Calculated properties

GGA-PBEsol gives CeZrIn6 (P4/mmm) an enthalpy of formation of -0.36 eV/atom.

r²SCAN gives Ba3Sr4O7 (R-3m) an enthalpy of formation of -2.86 eV/atom.

r²SCAN+rVV10 gives PdIn2 (Fm-3m) an enthalpy of formation of -0.47 eV/atom.

r²SCANh gives RhAsSe (P2_13) an enthalpy of formation of -0.75 eV/atom.

r²SCAN gives Nd2MgNi2 (P4/mbm) an enthalpy of formation of -0.25 eV/atom.

HSE gives Nd2O2S (P-3m1) an enthalpy of formation of -3.24 eV/atom. Experimentally, Nd2O2S (P-3m1) has a formation enthalpy of -1734 kJ/mol (powder, average of compiled experimental values).

r²SCAN predicts that Sr24Hf3MoO32 (P4/mmm) has an enthalpy of formation of -3.08 eV/atom.

HSE gives Cd3BeSe4 (I-42m) an enthalpy of formation of -0.78 eV/atom.